Calculated properties

1. VMnAl2B2 (Amm2, #38), ε_biax = +2% in the (001) plane: GGA-PBEsol volume 10.5 Å³/atom
2. Ti2VCu3 (P3m1), at 6 GPa: r²SCAN volume 13.0 Å³/atom
3. zinc-blende AlP (F-43m, #216): GGA-PBE volume 20.9 Å³/atom
4. NaCl-type HfC: RPBE+SOC volume 12.7 Å³/atom
5. HfTiO4 (P-421m, #113), ε_biax = +1.2% in the (001) plane: GGA-PBEsol volume 11.6 Å³/atom
6. BaCo2CO (Fmmm): GGA-PBE volume 17.3 Å³/atom
7. GaBP2 (P-4m2, #115), ε_biax = -2% in the (001) plane: GGA-PBEsol volume 15.1 Å³/atom
8. LaScHf2O7 (Immm), C2 order with 67% unlike pairs: SevenNet-0 (machine-learned potential) (remark: doubtful: the cells may differ in a second way, such as a distortion that only some of them made, so their differences needn't come from the stated change) volume 12.9 Å³/atom
9. Ta2Fe3Ga (P63/mmc, #194): PET-OMat-S (machine-learned potential) volume 13.6 Å³/atom
10. PbGe (F-43m, #216): GGA-PBEsol volume 31.4 Å³/atom
11. Mn2Fe3Ni7 (Fmmm, #69): MEAM (force field) volume 11.5 Å³/atom
12. cubic SnTe, ε_biax = +2.25% in the (0001) plane: GGA-PBE volume 33.6 Å³/atom; vs measured: unstrained SnTe (Fm-3m): volume = 31.11 Å³/atom (diffraction)
13. ZnS (R3m, #160): GGA-PBEsol volume 19.2 Å³/atom; vs measured: ZnS (16-layer polytype, P63mc): volume = 19.78 Å³/atom (diffraction)
14. AlSb: r²SCAN+D3(BJ) volume 29.0 Å³/atom; vs measured: volume = 28.86 Å³/atom (diffraction)
15. NiAgAl3 (P3m1, #156), ε_biax = +3.6% in the (0001) plane: GGA-PBE volume 16.8 Å³/atom
16. ScRu2 (P63/mmc, #194), ε_biax = +1.5% in the (10-10) plane: r²SCAN volume 16.4 Å³/atom
17. A15 Ta3Au (Pm-3n, #223): r²SCAN volume 17.7 Å³/atom; vs measured: volume = 17.78 Å³/atom (diffraction)
18. quartz-type BPO4 (P3121): SevenNet-0 (machine-learned potential) volume 10.0 Å³/atom; vs measured: volume = 9.48 Å³/atom (diffraction)
19. Ta2Se5 (Cmmm, #65): GGA-PBE volume 28.8 Å³/atom
20. MgTi4O8 (R-3m), +1.6% biaxial strain in the (0001) plane: GGA-PBEsol volume 11.3 Å³/atom
21. CaF2-type CoSi2, uniaxial [111] strain of -1.2%: LDA volume 12.2 Å³/atom; vs measured: unstrained CoSi2 (Fm-3m): volume = 12.87 Å³/atom (diffraction)
22. stishovite (SiO2) (P42/mnm): GGA-PBEsol volume 8.0 Å³/atom; vs measured: volume = 7.75 Å³/atom (diffraction)
23. GaSb (R-3m, #166): GGA-PBEsol volume 22.9 Å³/atom
24. BiP (P-6m2): r²SCAN volume 24.9 Å³/atom